Computed values

Within GFN1-xTB (tight binding), hexagonal-diamond germanium (space group No. 194) is found to have a mean atomic volume of 24.3 Å3/atom. When Ge (Fd-3m) is measured, the volume is 22.63 Å³/atom (298 K, diffraction).
hexagonal potassium antimonide was studied in r2SCAN, where its mass density equals 2.307 g/cm^3, its mean NN distance equals 3.545 Å, its unit-cell parameter a equals 6.074 Å, its c-axis length equals 10.77 Å and its average distance from the K site to the atoms in its nearest-neighbour shell equals 3.853 Å. When it is measured, the density is 2.35 g/cm³ (hexagonal, calculated from crystal structure) and a = 6.03, c = 10.69 Å (α).
Al4Te2SeS (space group Pm) was studied in PET-OMat-S (machine-learned potential), where its mean atomic volume equals 29.2 Å3/atom.
Within LDA, fcc palladium is found to have a DOS within ~0.2 eV of E_F of 2.146 states/eV per atom and a mean magnitude of the group velocity on the Fermi surface of 2.978 10⁵ m/s.
Within PBE, rhombohedral AlN4Sc3 (space group No. 166) (under uniaxial strain of -1.5% in the [11-20] direction) is found to have a c-axis length of 30.56 Å, a mass density of 4.235 g/cm^3, a mean NN distance of 2.178 Å, a shortest Al–X distance (X in the first shell) of 2.105 Å, a longest Al bond length in the first coordination shell of 2.162 Å and a mean transverse strain ε_trans of 0.334 %.
Within PBE+D3(BJ), hexagonal MoS2Te2W (space group No. 187) ((0001)-plane biaxial strain: +3%) is found to have a strain energy E_s of 22.35 meV/atom and a ⟨σ_∥⟩ (tension positive) of 5.635 GPa.
Within PBEsol, In3Al5N8 (space group P3m1) (+1.5% uniaxial strain along [0001]) is found to have an electron band mass of 0.17 m_0.
cubic GeO3Ti was studied in PBE, where its E_f equals -1.97 eV atom⁻¹.
trigonal GaInN2 (space group No. 156) was studied in r2SCAN, where its lowest zone-center optical phonon frequency (negative if imaginary) equals 105.4 cm-1.
Within PBE+D3(BJ), VSnS2Se2 (space group P3m1) (-1.6% biaxial strain in the (0001) plane) is found to have an out-of-plane strain ε_⊥ for the (0001) orientation of 1.440 %.
tetragonal AlBSb2 (space group No. 115) ([110] axis strained by +2.4%, remaining dimensions unchanged) was studied in PBE (remark: without LO-TO splitting), where its highest phonon wavenumber at q = 0 (without LO–TO splitting) equals 493 cm-1.
Within PBEsol, orthorhombic N8Nb7Zr (space group No. 47) is found to have a mean atomic volume of 10.6 Å3/atom.